formula  symmetry  system  functional  remark  net magnetic moment μ [μB/atom]  measured
CuAu-I-type PtMn  -  (100)-plane biaxial strain: +3%  HSE06 hybrid DFT  -  0.00  -
CoPt3  C2/m  spins 120° spiral  DFT-LDA  -  0.00  Co0.25Pt0.75 (Pm-3m): saturation moment per atom = 0.7 μB
orthorhombic Ni$_{3}$Co$_{2}$ intermetallic  Cmmm  same cell size and shape as Rh$_{3}$Co$_{2}$  HSE06 hybrid DFT  doubtful: the cell isn't fully relaxed  1.36  -
trigonal vanadium titanium platinum selenide VTiPtSe$_{6}$  P3m1  -  r2SCAN+rVV10  -  0.13  -
CeSn  I41/amd  -  GGA-PBEsol  -  0.28  -
cubic niobium iron silicide NbFe$_{2}$Si  Fm$\bar{3}$m  -  vdW-DF2  -  0.25  -
orthorhombic barium titanium ruthenium oxide Ba$_{4}$TiRuO$_{8}$  Cmmm  same cell size and shape as Sr$_{4}$TiRuO$_{8}$  r2SCAN-L  -  0.14  -
orthorhombic niobium vanadium chromium nitride NbV$_{2}$CrN$_{4}$  Cmmm  -  MS-B86bl  -  0.64  -